DFT results

At the AM05 level, tetragonal CaMgRh₂N₂ in #123 shows a theoretical band gap Eg of 0.00 eV. According to DFT (r2SCAN), rhombohedral VMnF₆ in #148 (remark: not the ground state; doubtful: the run may have ended in a false, metastable or unconverged electronic or spin state) has a theoretical band gap Eg of 0.00 eV. According to DD-r²SCANH, rhombohedral ZrSHCl in #160 (+2.4% uniaxial strain along [1-100]) has a theoretical band gap Eg of 3.24 eV. According to DFT (LDA), orthorhombic Ca₄OS₃ in #31 (+2.4% shear strain between [100] and [010]) has a theoretical band gap Eg of 2.67 eV. At the hybrid DFT (HSE06) level, cubic Ba₄Zr₃PbO₁₂ in #229 (-1.6% uniaxial strain along [111]) shows a theoretical band gap Eg of 4.05 eV. According to hybrid DFT (HSE06), monoclinic RbHBrI in #6 (on the lattice of CsHBrI) has a theoretical band gap Eg of 4.48 eV. At the hybrid DFT (HSE06) level, cubic FeIr₇ in #225 (at 20 GPa) (remark: not the ground state) shows a theoretical band gap Eg of 0.00 eV. According to r²SCAN+rVV10, rhombohedral GaAl₃P₂Sb₂ in #160 (+1.2% shear strain between [11-20] and [1-100]) (remark: doubtful: the gap is so narrow that the bands may be crossed or inverted) has a theoretical band gap Eg of 0.05 eV. According to hybrid DFT (HSE06), monoclinic Rh₃Cu₆InSn₂ in #12 has a theoretical band gap Eg of 0.00 eV. According to hybrid DFT (HSE06), rhombohedral Sr₂AuZn in #160 has a theoretical band gap Eg of 0.00 eV. Experiment gives unstrained GaN (hexagonal, P63mc) a band gap of 3.4 eV. According to hybrid DFT (HSE06), GaN (+1.5% shear strain between [0001] and [1-100]) has a theoretical band gap Eg of 3.16 eV. According to DFT (r2SCAN), hexagonal TiWSe₂Te₂ in #187 has a theoretical band gap Eg of 0.00 eV. At the hybrid DFT (HSE06) level, Ba2LuBiO6 in Fm-3m shows a theoretical band gap Eg of 3.60 eV. At the hybrid DFT (HSE06) level, orthorhombic CaMgAu₂Ga in #22 shows a theoretical band gap Eg of 0.00 eV. According to hybrid DFT (HSE06), monoclinic CuBSe₂ in #12 has a theoretical band gap Eg of 0.00 eV. At the evGW@r²SCAN level, Ba2GaNbO6 in Fm-3m shows a theoretical band gap Eg of 5.54 eV. According to optB88-vdW, Zn3PtSn8 in Pm-3m has a theoretical band gap Eg of 0.00 eV. According to hybrid DFT (HSE06), rhombohedral In₂Al₅P₃Bi₄ in #160 has a theoretical band gap Eg of 0.00 eV. According to DFT (LDA), ScGaN2 in Pmm2 has a theoretical band gap Eg of 1.14 eV. According to evGW@r²SCAN, rhombohedral ScInN₂ in #160 has a theoretical band gap Eg of 2.31 eV. According to DD-PBE0, MgCdZn2Se4 in Pmm2 has a theoretical band gap Eg of 2.41 eV. According to hybrid DFT (HSE06), triclinic Ca₂AsP₇ in #1 has a theoretical band gap Eg of 1.02 eV. In experiments on unstrained Nb3Ir (Pm-3n), the band gap is 0 eV (a metal, no gap). According to r²SCAN+SOC, cubic Nb₃Ir in #223 (+1% biaxial strain in the (001) plane) has a theoretical band gap Eg of 0.00 eV. According to DFT-PBEsol, tetragonal Zr₂GaSb₃ in #115 (+1.2% shear strain between [100] and [001]) has a theoretical band gap Eg of 0.00 eV. According to hybrid DFT (HSE06), tetragonal BeMgCd₂Te₄ in #111 has a theoretical band gap Eg of 2.34 eV. According to DFT (r2SCAN), tetragonal Al₂BP₃ in #119 (+6.75% shear strain between [001] and [110]) has a theoretical band gap Eg of 0.90 eV. According to HSE12s, Ti2PdAl3 in R-3m has a theoretical band gap Eg of 0.00 eV. According to hybrid DFT (HSE06), cubic NbIrPb in #216 (on the lattice of NbIrSn) has a theoretical band gap Eg of 1.44 eV. According to DFT (LDA), orthorhombic MgLu₃O in #47 (on the lattice of MgSc3O) has a theoretical band gap Eg of 0.00 eV. According to hybrid DFT (HSE06), monoclinic NbTi₃Si₂Ge₂ in #6 has a theoretical band gap Eg of 0.00 eV. At the hybrid DFT (HSE06) level, tetragonal AlBP₂ in #115 (on the lattice of AlBAs2) shows a theoretical band gap Eg of 1.60 eV. At the M05 level, tetragonal B₂CSe in #122 shows a theoretical band gap Eg of 2.38 eV.